Computed values

| crystal | space group | system | theory | remark | result | measured |
|---|---|---|---|---|---|---|
| ZrTi3Si4 | P21/m | +2.25% uniaxial strain along [010] | r²SCAN | - | lattice constant a 6.587 Å; lattice constant b 3.759 Å; lattice constant c 10.14 Å; density 4.592 g/cm³; mean distance to the nearest neighbour 2.520 Å; shortest distance from Zr to its first shell of neighbours 2.647 Å | - |
| NbTiHfN3 | P3m1 | - | PET-MAD-S 1.6 (machine-learned potential) | without LO-TO splitting | highest zone-center phonon 551 cm⁻¹ | - |
| Si5C3Ge2 | R3m | - | PET-MAD-S 1.6 (machine-learned potential) | - | bulk modulus 132 GPa | - |
| PbSb2P2I2 | R3m | - | GGA-PBE | - | formation energy 0.09 eV per atom | - |
| SnO2 (stannic oxide) | Fddd | - | r²SCAN | - | volume 23.0 Å³ per atom | SnO2 (P42/mnm): volume = 11.91 Å³/atom (diffraction) |
| Ru2Co3Si10 | R-3m | - | PET-OMat-S (machine-learned potential) | without LO-TO splitting | highest zone-center phonon 362 cm⁻¹ | - |
| In4Al2P3Sb3 | P3m1 | on the lattice of In4Al2As3Sb3 | GGA-PBE | - | computed band gap 0.00 eV | - |
| KNbO3 (potassium niobium oxide) | P4mm | - | GW (G0W0@PBE) | - | computed band gap 2.68 eV | - |
| β-gallium monosulfide | P63/mmc | +1.5% uniaxial strain along [1-100] | PBEsol+D3(BJ) | - | computed smallest direct gap 1.403 eV | unstrained GaS (P63/mmc): smallest direct gap = 2.83 eV (single crystal, 298 K, E0 reflection peak at zone centre, possibly excitonic, same for both polarizations) |
| Mo (molybdenum) | - | - | DFT-LDA | - | elastic constant C44 112.0 GPa | C44 = 110 GPa (single crystal, 293 K, ultrasonic) |
| MoWSeSTe2 | P3m1 | - | PET-OMat-S (machine-learned potential) | doubtful: it includes the strain energy of another functional's geometry | formation energy -0.40 eV per atom | - |
| Y3O4Cl | P4/mmm | - | GGA-PBEsol | doubtful | hole mass (harmonic mean over directions) 1.124 m_e | - |
| NiPtGeSi | P4mm | - | GGA-PBE | - | computed band gap 0.00 eV | - |
| Sc2Ge2Te5 | P-3m1 | - | rev-vdW-DF2 | - | lattice constant a 4.170 Å; lattice constant c 17.06 Å; density 5.646 g/cm³; mean distance to the nearest neighbour 2.917 Å | - |
| BiCuO2 | R-3m | - | SCAN | doubtful | density of states within about 0.2 eV of the Fermi level 0.104 states/eV per atom | - |
| Ge2SiN4 | Pm | +2.4% shear strain between [001] and [010] | GGA-PBEsol | - | mean distance to the nearest neighbour 1.785 Å; shortest distance from N to its first shell of neighbours 1.737 Å; longest distance from N to its first shell of neighbours 1.874 Å | - |
| rock-salt lanthanum monoantimonide | Fm-3m | -1% biaxial strain in the (001) plane | WC+SOC | doubtful | density of states within about 0.2 eV of the Fermi level 0.157 states/eV per atom | - |
| MgGe3O4 | Amm2 | - | rev-vdW-DF2 | - | hole mass (harmonic mean over directions) 1.474 m_e | - |
| GaAlY | Cmcm | - | GGA-PBEsol | - | density of states within about 0.2 eV of the Fermi level 0.466 states/eV per atom | - |
| ZnTe | F-43m | - | revPBE+D3(BJ) | - | shear modulus (Hill average) 22.22 GPa; Young's modulus (Hill average) 58.25 GPa; elastic constant C11 69.61 GPa; elastic constant C12 42.11 GPa; elastic constant C44 30.65 GPa | shear modulus = 23.5 GPa, Young's modulus = 61 GPa (literature aggregate value), C11 = 71.3 GPa (cubic), C12 = 40.7 GPa (cubic), C44 = 31.2 GPa (300 K) |
| HfF2I2 | Cmmm | at 0.5 GPa | PBE+D3(BJ) | - | volume 30.2 Å³ per atom | - |
| Y2CdZrO6 | P21/c | +3% uniaxial strain along [100], other dimensions held | GGA-PBE | doubtful | energy relative to the unstrained cell 2.898 meV/atom | - |
| TiZrN2O | Cm | +0.8% uniaxial strain along [100] | GGA-PBEsol | - | longest distance from Zr to its first shell of neighbours 2.511 Å; mean transverse strain -0.299 % | - |
| Ni2Pt2GeSi3 | Pm | +0.8% biaxial strain in the (001) plane | GGA-PBEsol | - | longest distance from Ge to its first shell of neighbours 2.838 Å; strain normal to the (001) plane -0.815 % | - |
| CaCNSb | R3m | at 1.5 GPa | GGA-PBEsol | doubtful: the gap is so narrow that the bands may be crossed or inverted | computed band gap 0.10 eV | - |
| RuMoSi | F-43m | - | GGA-PBEsol | - | bulk modulus 229 GPa | - |
| Ti2Mo2CN | Pm | - | GGA-PBE | - | mean distance from the Mo site to its 3 nearest neighbours 2.120 Å | - |
| Ga7InTe8 | P3m1 | - | HSE06@PBE | - | computed smallest direct gap 0.924 eV | - |
| BiLa2FeO6 | R-3 | +1.6% uniaxial strain along [1-100] | r²SCAN | - | computed band gap 0.64 eV | - |
| CuFeLa4O8 | Cmmm | -1.6% biaxial strain in the (010) plane | GGA-PBEsol | - | density of states within about 0.4 eV of the Fermi level 0.125 states/eV per atom; spin polarisation near the Fermi level -26.98 %; largest spin moment on one atom 2.650 μB; energy relative to the unstrained cell 7.674 meV/atom; mean in-plane stress, positive in tension -5.341 GPa | - |
| MgZnHf2O6 | R3 | - | optB88-vdW+U | - | electron effective mass 0.44 electron masses | - |
| Sn6C5Ge | P3m1 | at 2 GPa | DFT-LDA | - | density of states within about 0.4 eV of the Fermi level 0.165 states/eV per atom | - |